Crystal	Symmetry	Case	Theory	Remark	Work function φ [eV]	lab value
MoPt2-type VPt₂(010)	Immm, orthorhombic	5.7 Å film	LDA	-	4.99	-
NbPS(001)	Immm, orthorhombic	6.0 Å film	PBE	-	5.06	-
Mg₂PtSi(10-10)	P6₃/mmc, hexagonal	3.7 Å film	PBEsol	-	3.37	-
tellurium-I(0001)	-	10.0 Å film	PBEsol+SOC	-	4.58	Te (P3121): work function 4.73 eV (thermal work function)
V₂CN(110)	P4/mmm, tetragonal	6.2 Å film	PBE	-	3.97	-
WMoSi4	-	(100) film, about 8 Å thick ({001} on the underlying tetragonal axes), with Al for the outermost Si	PBE	-	3.30	-
NaSnS₂(11-20)	R-3m, rhombohedral	5.8 Å film	PBE	-	4.52	-
TiAl₂	-	(001) film, about 12 Å thick, with Pt for the outermost Al	PBEsol	-	4.00	-
Ni₃Sn₄(001)	C2/m, monoclinic	10.0 Å film	PBEsol	-	4.37	-
vanadium(III) nitride(11-20)	P6₃mc, hexagonal	4.5 Å film	PBE	-	3.75	VN (Fm-3m): work function 2.75 eV (thermionic emission)
La₃Y(0001)	P6₃/mmc, hexagonal	12.0 Å film	optB86b-vdW	-	3.43	-
TaNbMo3	R3m	(11-20) surface, 4.5 Å film	revPBE	-	4.03	-
FeSi-type ruthenium monosilicide(001)	-	11.7 Å film	r2SCAN0	-	4.77	-
GeSiC(11-20)	P3m1, trigonal	9.9 Å film	LDA	-	4.65	-
rock-salt titanium(IV) carbide(001)	-	12.9 Å film	r2SCAN	-	4.55	work function 3.8 eV ((001) face, experiment quoted from Oshima et al.)
VPt₃Se₈	P-3m1, trigonal	sheet, 2 layers	LDA	-	5.38	-
ordered Zr₀.₅Hf₀.₅N(110)	P4/mmm, tetragonal	6.8 Å film	PBE	-	2.27	-
L12 Cu₃Pt(111)	-	8.6 Å film	RPBE	-	4.78	-
HfTiN(010)	Cmmm, orthorhombic	7.5 Å film	AM05	-	3.00	-
LiSc2Pt	Fm-3m	(110) surface, 9.2 Å film	r2SCAN	-	3.78	-
TaNbN(11-20)	P3m1, trigonal	7.7 Å film	PBE	-	3.63	-
TiIrSi₂(010)	Pmc2₁, orthorhombic	9.3 Å film	PBE	-	4.88	-
θ-tantalum(III) nitride(11-20)	P-6m2, hexagonal	8.9 Å film	AM05	-	4.39	TaN (phase not stated): work function 4.3 eV (film, approximate, gate metal)
YNi₂Si₂(100)	I4/mmm, tetragonal	4.0 Å film	PW91	-	4.30	-
TaAs	P-6m2	(11-20) surface, 8.4 Å film	PBEsol	-	4.36	-
RhPtPb₄(110)	Cmme, orthorhombic	5.1 Å film	PBE	-	3.93	-
BaMn₂P₂	-	(101) film, about 11 Å thick, with Sb for the outermost P	r2SCAN	doubtful	4.30	-
germanium(II) telluride	-	(11-20) film, about 10 Å thick, with Cd for the outermost Ge	PBEsol	-	4.63	-
dititanium trioxide(0001)	R-3c, rhombohedral	6.9 Å film	PBEsol+D3(BJ)	-	3.13	Ti2O3 (R-3c): work function 3.9 eV (single crystal, (10-12) face, UHV cleaved)
GeSb₂Se₄	-	iodine on the selenium site (site 4 of 4) in a sheet, 1 in 16	rev-vdW-DF2	doubtful	4.67	-
rock-salt TaC	Fm-3m	(001) surface, 4.5 Å film	PBEsol	-	3.53	work function 4.3 eV ((001) face, experiment quoted from Aizawa)
Ru₂CoSn(110)	Fm-3m, cubic	4.3 Å film	PBEsol	-	4.66	-